DFT results

In the lab, unstrained Rb2Se (Fm-3m) shows a volume of 42.97 Å³/atom (diffraction). PBE+D3(BJ) gives antifluorite Rb2Se in Fm-3m (+1.6% biaxial strain in the (110) plane) a volume of 43.6 Å³/atom. PET-OMAD-S+D3(BJ) (machine-learned potential) gives ordered W0.5Mo0.5S2 in P-6m2 a volume of 16.4 Å³/atom. PET-MAD-S 1.6 (machine-learned potential) gives WAl3 in I4/mmm a volume of 14.9 Å³/atom. SevenNet-l3i5 (machine-learned potential) gives RuIr2NbO8 in Cmm2 (-1% biaxial strain in the (001) plane) a volume of 11.1 Å³/atom. r²SCAN gives RbKNb2O6 in P4/mmm a volume of 13.0 Å³/atom. DFT-LDA gives ordered GeS0.5Se0.5 in Pmc21 (+3% biaxial strain in the (001) plane) a volume of 21.0 Å³/atom. In the lab, unstrained SiO2 (P3221) shows a volume of 12.58 Å³/atom (298 K, diffraction). r²SCAN gives α-quartz silicon dioxide (+1.6% biaxial strain in the (0001) plane) a volume of 13.0 Å³/atom. r²SCAN predicts that ordered Hf0.5Ti0.5C in P4/mmm has a volume of 11.5 Å³/atom. PBE+U gives LaY3Mn4O12 in P-42m a volume of 11.7 Å³/atom. PET-MAD-S 1.6 (machine-learned potential) gives TiNbAl6 in C2/m a volume of 15.7 Å³/atom. GGA-PBEsol predicts that Ti3SnO8 in Immm has a volume of 10.8 Å³/atom. rev-vdW-DF2 gives nickel thiogallate (NiGa2S4) in C2/m (+1% uniaxial strain along [010]) a volume of 19.5 Å³/atom. As measured, unstrained MnSe (P63mc) has a volume of 24.70 Å³/atom (diffraction). GGA-PBE gives manganese(II) selenide (MnSe) in I-4m2 (+1% biaxial strain in the (110) plane) a volume of 24.6 Å³/atom. PET-OMat-S (machine-learned potential) predicts that half-Heusler YNiBi has a volume of 22.8 Å³/atom. GGA-PBE predicts that ordered CsBr0.5I0.5 in P4/mmm (-1% biaxial strain in the (001) plane) has a volume of 45.6 Å³/atom. r²SCAN gives Ga2Al2SiO8 in Cm a volume of 10.0 Å³/atom. GGA-PBE gives Nd2Cu9Fe3P7 in P-6 a volume of 14.2 Å³/atom. MACE-MPA-0 (machine-learned potential) predicts that InGaAl2P4 in Pm has a volume of 22.2 Å³/atom. GGA-PBE predicts that In4P2AsSb in Pmm2 (+2.25% uniaxial strain along [010]) has a volume of 29.9 Å³/atom. As measured, AlN (P63mc) has a volume of 10.43 Å³/atom (diffraction). GGA-PBE predicts that wurtzite AlN in P63mc has a volume of 10.6 Å³/atom. GGA-PBEsol gives Bi3Sb2Te5 in R-3m (+1% uniaxial strain along [0001]) a volume of 31.2 Å³/atom. PET-OMat-S (machine-learned potential) gives Ru2GeSi in P21 (-1.5% uniaxial strain along [010]) a volume of 13.9 Å³/atom. PET-OMat-S (machine-learned potential) predicts that ScTaB2 in Pmn21 (-0.75% biaxial strain in the (010) plane) has a volume of 12.0 Å³/atom. SevenNet-0 (machine-learned potential) predicts that In2Ga2As3Sb in Pm has a volume of 28.1 Å³/atom.